First-principles data

We ran PBE0@PBE on ordered Cd0.125Hg0.25Zn0.625Se [Pm] and found that its computed minimum direct band gap is 2.079 eV.
When Ga2CS [R3m] (+2% uniaxial deformation along [0001]) is calculated with DFT-PBE, the computed minimum direct band gap is 1.121 eV.
When a 2D sheet of Sc2Ge2S5 is calculated with DFT-r2SCAN, the computed minimum direct band gap is 1.172 eV.
We ran DFT-PBEsol on CSi3O8 [C2/m] (remark: doubtful: two programs disagree under PBEsol) and found that its computed minimum direct band gap is 3.265 eV.
We ran DFT-r2SCAN on ordered Ga0.8Al0.2P0.8As0.2 [Imm2] (+1.6% equibiaxial strain in (001)) and found that its computed minimum direct band gap is 1.514 eV.
We ran HSE06@PBE on a 2D sheet of tungsten(IV) sulfide (WS2) and found that its computed minimum direct band gap is 2.337 eV.
We ran RPBE+D3 on GaBNP [P-6m2] (+1.2% equibiaxial strain in (0001)) and found that its computed minimum direct band gap is 0.528 eV.
We ran AM05 on Cs2PNO6 [Pm] and found that its computed minimum direct band gap is 3.052 eV.
When Hf3Si3N8 [P-6] is calculated with HSE03, the computed minimum direct band gap is 3.277 eV.
We ran HSE06@PBE on B4N3P [Cm] (+0.75% biaxial strain in the (001) plane) and found that its computed minimum direct band gap is 3.042 eV.
When W2MoS4Se2 [P3m1] (+2% uniaxial deformation along [0001], cell otherwise fixed) is calculated with DFT (LDA), the computed minimum direct band gap is 1.454 eV.
We ran DFT-PBE on NbCoPb [F-43m] and found that its computed minimum direct band gap is 1.301 eV.
When Ge8SSe4Te3 [Pm] (+1.5% uniaxial strain along [010]) is calculated with rev-vdW-DF2, the computed minimum direct band gap is 0.547 eV.
We ran TPSS on MoCrO6 [Amm2] and found that its computed minimum direct band gap is 1.980 eV.
We ran DFT-r2SCAN on Zn3SSe2 [Cmc21] (-3% equibiaxial strain in (100)) and found that its computed minimum direct band gap is 2.300 eV.
Measurements on SnS2 (P-3m1) find a smallest direct gap of 2.88 eV (optical measurement). We ran GW (G0W0@PBE) on 2H-SnS2 [P-3m1] and found that its computed minimum direct band gap is 2.590 eV.